Computed values

With HISS, we obtain for tetragonal HfCoGa5 [P4/mmm] a N(E) within ~0.2 eV of EF of 0.280 states/eV per atom.
With rVV10, we obtain for CH4N2S [P21212] a crystal density of 1.482 g/cm3, an average nearest-neighbor distance of 1.151 Å, a cell length a of 3.990 Å, a lattice parameter b of 7.784 Å, a length of lattice vector c of 5.491 Å and an average distance from the S site to its first coordination shell of 1.716 Å.
Calculations on orthorhombic HfZr2Ru4Ge2Si2 [Immm] (in the HfZr2Ni4Ge2Si2 lattice) with DFT (r2SCAN) yield an average nearest-neighbor distance of 2.467 Å and an average of the 10 shortest interatomic distances from the Ru site of 2.607 Å.
Calculations on α-TiCr2 (at 8 gigapascals) with r2SCAN-L yield a volume per atom of 12.7 Å3/atom. In the lab, TiCr2 (P63/mmc) at ambient pressure shows a volume of 14.05 Å³/atom (diffraction).
With DFT-PBEsol, we obtain for rhombohedral Ga5N2PSb2 [R3m] (at 2.5 gigapascals) a calculated energy gap of 0.00 eV.
With DFT-PBEsol, we obtain for B2 TiCo a C12 of 150.8 GPa, a C44 of 64.73 GPa, a maximum local spin moment of 0.750 μB, a Hill-averaged Poisson ratio of 0.364, a polycrystalline longitudinal sound velocity of 5.936 km/s and a shear sound speed (polycrystalline) of 2.741 km/s. As measured, it has a C12 of 129 GPa (rectangular parallelepiped resonance) and a C44 of 68 GPa (rectangular parallelepiped resonance).
With DFT (LDA), we obtain for monoclinic K2Au2ZrTe4 [C2] (remark: doubtful: it includes the strain energy of another functional's geometry) a ΔE relative to the C222 ordered structure (100% unlike pairs) of 109.2 meV atom⁻¹.
With hybrid DFT (HSE06), we obtain for monoclinic FeCo3Pd [P2_1/m] a magnetic moment of 1.90 μ_B/atom.
With r2SCAN+rVV10, we obtain for cubic VNi [Pm-3m] a volume per atom of 12.3 Å3/atom.
Calculations on Sn4Pb2STe5 [P3m1] (-3% uniaxial strain along [11-20]) with DFT (r2SCAN) yield a volume per atom of 32.1 Å3/atom.
With PBEsol+DMFT, we obtain for MnAl3 [P42/mnm] (+0.8% biaxial strain in the (001) plane) a calculated energy gap of 0.00 eV. In the lab, unstrained MnAl3 (phase not stated) shows a band gap of 0 eV (metallic, no gap).
Calculations on orthorhombic Na3PuO4 [Fmmm] (+2.4% equibiaxial strain in (001)) with PET-OMat-S (machine-learned potential) yield an elastic strain energy of 5.749 meV atom⁻¹ and an average in-plane stress (tensile positive) of 2.805 GPa.